InNaO (P4/mmm), -1% (001) biaxial strain
functional: DFT-PBEsol
out-of-plane strain ε⊥ for the (001) orientation: 0.191 %

NaO2STa (P4/mmm), +1% (110) biaxial strain
functional: DFT (LDA)
theoretical Eg: 1.2 eV

InGaSb2 (Pmc21)
functional: WC
remark: doubtful: it includes the strain energy of another functional's geometry
E_form: -0.1 eV atom⁻¹

ClCsHK (P4mm)
functional: optB88-vdW
remark: without LO-TO splitting
top zone-centre optical mode: 754 cm⁻¹

Mo2Ni (Fm-3m)
functional: DFT (LDA)
mass density: 9.231 g/cc
avg. NN distance rNN: 2.446 angstrom
a-axis length: 5.650 angstrom
⟨d⟩ from the Ni site to its 8 NNs: 2.446 angstrom

AgNi (P-6m2)
functional: revPBE
E_form: 0.3 eV atom⁻¹

mercury thiogallate (P-42m)
functional: DFT-PBE
incompressibility: 43 GPa
lab value: HgGa2S4 (I-4): bulk modulus = 48.4 GPa (powder, high-pressure XRD in methanol-ethanol)

Mo2N3Nb (P-6m2), +1% (10-10) biaxial strain
functional: DFT-r2SCAN
near-Fermi-level density of states (DOS, window half-width ≈ 0.4 eV): 0.428 states/eV per atom
elastic strain energy: 4.076 meV/atom
mean in-plane normal stress in the tension-positive convention: 6.714 GPa

orthorhombic nickel monosilicide (Pnma), +1.6% equibiaxial strain in (001), other strain components zero
functional: DFT (LDA)
elastic strain energy: 8.532 meV/atom
mean in-plane normal stress in the tension-positive convention: 7.121 GPa

GaInS2, isolated sheet
functional: PBE+D3(BJ)
remark: doubtful
EA: 4.7 eV

I6Mg2Pb (R3m)
functional: PBE+D3(BJ)
a-axis length: 4.228 angstrom
lattice parameter c: 62.79 angstrom
mass density: 5.212 g/cc
avg. NN distance rNN: 3.027 angstrom
shortest bond length from I to its first coordination sphere: 2.940 angstrom
longest center-to-vertex distance in the I coordination polyhedron: 3.200 angstrom

AgZr2 (I4/mmm), under 3 GPa
functional: DFT-PBEsol
near-Fermi-level density of states (DOS, window half-width ≈ 0.2 eV): 0.674 states/eV per atom
average vF: 4.114 10⁵ m/s
intraband plasma frequency ωp (isotropic average): 4.382 eV
ωp (basal plane): 4.222 eV
ωp ∥ c: 4.685 eV
direction-averaged resistivity scaling figure of merit (ρ0λ): 12.92 10⁻¹⁶ Ω m²

zinc-blende mercuric selenide (F-43m)
functional: SevenNet-0+D3(BJ) (machine-learned potential)
incompressibility: 48 GPa
lab value: bulk modulus = 50 GPa

GaInAsN (Pmm2)
functional: PET-OMat-S (machine-learned potential)
lowest zone-centre optic mode frequency (negative when imaginary): 90.40 cm⁻¹

hafnium titanate (C2/m)
functional: SevenNet-0+D3(BJ) (machine-learned potential)
E_form: -3.3 eV atom⁻¹
lab value: HfTiO4 (orthorhombic alpha-PbO2 type, disordered, Pbcn): formation enthalpy = -2034 kJ/mol, or -3.513 eV/atom (powder, 298 K, oxide-melt solution calorimetry with tabulated oxide enthalpies)

low cristobalite (silicon dioxide), under +2.25% shear between [110] and [001]
functional: DFT-PBEsol
remark: without LO-TO splitting
top zone-centre optical mode: 1177 cm⁻¹
lab value: unstrained SiO2 (P41212): highest zone-centre phonon = 1196 cm⁻¹ (powder, infrared spectroscopy)